Simulation summary

compound	symmetry	case	theory	remark	result	experiment
SrBr2	Pnma	(100) surface, 5.8 Å film	PBEsol	-	conduction band minimum below the vacuum level 2.79 eV	-
Ag2CuSn(100)	Pmn2_1	9.2 Å film	PBEsol	-	average nearest-neighbor distance 2.764 angstrom; separation of the film's two opposite outermost atomic planes 7.125 angstrom; minimum interatomic distance 2.665 angstrom	-
BiSbYb(010)	Amm2	9.1 Å film	r2SCAN	doubtful: it includes the strain energy of another functional's geometry	surface energy γ 0.77 J/m^2	-
Mg4SrTi	P-6m2	neutral antisite Mg on the Ti sublattice, 36-atom cell	LDA	-	DOS near E_F (about ±0.4 eV) 0.942 states/eV per atom; spin polarization around the Fermi energy -0.44 %; net spin magnetic moment per cell 1.125 μB; maximum atom-resolved spin moment 0.225 μB	-
Cl6NiTi	R3	isolated sheet, 2 layers	PBE+D3(BJ)	-	cleavage energy 0.22 J/m^2	-
CoFe3Ni2(110)	Pmmm	4.1 Å film	PBE	-	work function φ 4.74 eV	-
C6Ge2SiSn3	Cm	B-on-Ge substitution, 1 in 6	PBE	-	length of lattice vector a 5.850 angstrom; lattice parameter b 10.12 angstrom; lattice parameter c 5.883 angstrom; average nearest-neighbor distance at the 4-coordinate dopant site 1.830 angstrom; change in cell volume per atom -2.393 %	-
Cd2HgS2Se	P3m1	In-on-Cd substitution (next to 1 S and 3 Se), 1 in 8	PBEsol	-	theoretical E_gap (HOMO-LUMO) 0.000 eV	-
FeB-type SiTi	Pnma	Ga-on-Si substitution, 1 in 16	PBE	-	DOS near E_F (about ±0.4 eV) 0.413 states/eV per atom	-
PbO-type FeTe	-	neutral Te vacancy, 32-atom cell	rev-vdW-DF2	-	average outward movement of the atoms coordinating the defect site 0.008 angstrom; maximum host-atom displacement 0.176 angstrom	-
In2STe	P3m1	-	PBE+D3(BJ)	-	elastic stiffness coefficient c44 10.02 GPa	-
N4Ti3Zr(010)	C2/m	6.1 Å film	PBEsol	-	surface energy γ 2.95 J/m^2	-
S3SeSn2	Imm2	neutral antisite S on the Se sublattice, 24-atom cell, from the pure elements	PBE+D3	doubtful: it includes the strain energy of another functional's geometry	formation enthalpy -0.22 eV	-
AlInN2	P3m1	C-on-N substitution (next to 3 Al and 1 In), 1 in 18	r2SCAN	-	substitution energy E_sub 4.01 eV	-
Br2H8N4Zn	C2/m	neutral antisite N on the Br sublattice, 30-atom cell, from the pure elements	LDA	doubtful: it includes the strain energy of another functional's geometry	formation enthalpy 6.34 eV	-
C2LaRu3	P6/mmm	-	PBE	-	length of lattice vector a 5.563 angstrom; lattice parameter c 2.915 angstrom	-
Cu2Pt(001)	I4/mmm	4.9 Å film	PBEsol	-	DOS near E_F (about ±0.2 eV) 0.486 states/eV per atom	-
Ge2NiPd	Pmn2_1	-	PET-OMat-S (machine-learned potential)	without LO-TO splitting	highest-frequency Γ mode without LO–TO splitting 254 cm^-1	-
N8Si3Zr3	R3	-	PBEsol	-	Debye temperature Θ_D from the average sound velocity 570.3 K	-
CoNiPd	P3m1	-	PBE	doubtful: it includes the strain energy of another functional's geometry	formation energy per atom 0.09 eV/atom	-
GeSe2Sn(110)	Cmc2_1	4.2 Å film	LDA	-	theoretical lowest direct bandgap 1.552 eV	-
CSi3	R-3	-	PBE	-	length of lattice vector a 8.250 angstrom; lattice parameter c 5.560 angstrom; theoretical density 2.926 g cm⁻³; average nearest-neighbor distance 1.859 angstrom; mean interatomic distance between carbon and its 4 nearest neighbouring atoms 1.859 angstrom	-
NbO4Y	P2/c	-	r2SCAN	-	theoretical largest spacing between adjacent energy levels near the Fermi level 3.843 eV; theoretical E_gap (HOMO-LUMO) 3.843 eV	NbO4Y (C2/c): band gap = 4.4 eV (transmittance)
Al2As2GaInSb2	Fmm2	-	PET-OMAD-S (machine-learned potential)	-	VRH shear modulus G 27.90 GPa; polycrystalline Young's modulus (Hill) 71.45 GPa; maximum zone-centre phonon frequency ω_max of the modelled cell 327.4 cm^-1; mixing energy relative to GaAlAsSb and InAlAsSb in the Pmm2 structure -0.944 meV atom⁻¹	-